DFT results

Within MACE-MPA-0 (machine-learned potential), MgNb2Ti (P4/mmm) (on the lattice of MgZr2Ti) (remark: without LO-TO splitting) is found to have a top zone-centre optical mode of 211 cm⁻¹.

Within r2SCAN, monoclinic Cd2Sn2S3Se (Cm, No. 8) (keeping the Pb2Sn2S3Se lattice) (remark: without LO-TO splitting) is found to have a top zone-centre optical mode of 264 cm⁻¹.

Within PET-MAD-S 1.6 (machine-learned potential), trigonal ordered ZnSe0.75Te0.25 (P3m1, No. 156) (remark: without LO-TO splitting) is found to have a top zone-centre optical mode of 235 cm⁻¹.

tetragonal ZnSeO4 (I4_1/a, No. 88) was studied in LDA (remark: without LO-TO splitting), where its top zone-centre optical mode equals 800 cm⁻¹.

trigonal CaSr2Sb2 (P-3m1, No. 164) was studied in PBEsol (remark: without LO-TO splitting), where its top zone-centre optical mode equals 143 cm⁻¹.

monoclinic Au3Ag2 (C2/m, No. 12) (at 2 GPa) was studied in PBEsol (remark: without LO-TO splitting), where its top zone-centre optical mode equals 165 cm⁻¹.

rhombohedral ordered Sc0.5Al0.5N (R3m, No. 160) was studied in PET-OMAD-S (machine-learned potential) (remark: without LO-TO splitting), where its top zone-centre optical mode equals 690 cm⁻¹.

Within r2SCAN, rhombohedral Al3B2P4Sb (R3m, No. 160) (remark: without LO-TO splitting) is found to have a top zone-centre optical mode of 739 cm⁻¹.

TiGe2 (I4/mmm) (on the lattice of WGe2) was studied in r2SCAN (remark: without LO-TO splitting), where its top zone-centre optical mode equals 245 cm⁻¹.

Within PBEsol+U, cubic Cu3N (Pm-3m, No. 221) (+1.5% isotropic strain within the (001) plane) (remark: without LO-TO splitting) is found to have a top zone-centre optical mode of 706 cm⁻¹. Measurements on Cu3N (cubic anti-ReO3, Pm-3m) find a highest zone-centre phonon of 629.1 cm⁻¹ (film, FTIR reflectivity and transmissivity).

Within HSE06, tetragonal Na3BiS4 (I-42m, No. 121) (remark: without LO-TO splitting) is found to have a top zone-centre optical mode of 336 cm⁻¹.

cubic MgInGa4S8 (F-43m, No. 216) (uniaxial [111] strain of -1%) was studied in r2SCAN (remark: without LO-TO splitting), where its top zone-centre optical mode equals 383 cm⁻¹.

Within r2SCAN, CaPb2TeO6 (C2/m) (remark: without LO-TO splitting) is found to have a top zone-centre optical mode of 725 cm⁻¹.

orthorhombic Nb3Pb (Cmcm, No. 63) was studied in HSE06 (remark: without LO-TO splitting), where its top zone-centre optical mode equals 233 cm⁻¹.

Within HSE06, hexagonal Co2Si (P-62m, No. 189) (remark: without LO-TO splitting) is found to have a top zone-centre optical mode of 521 cm⁻¹.

Within r2SCAN, Cs4SiGeS6 (Cm) (at 2 GPa) (remark: without LO-TO splitting) is found to have a top zone-centre optical mode of 595 cm⁻¹.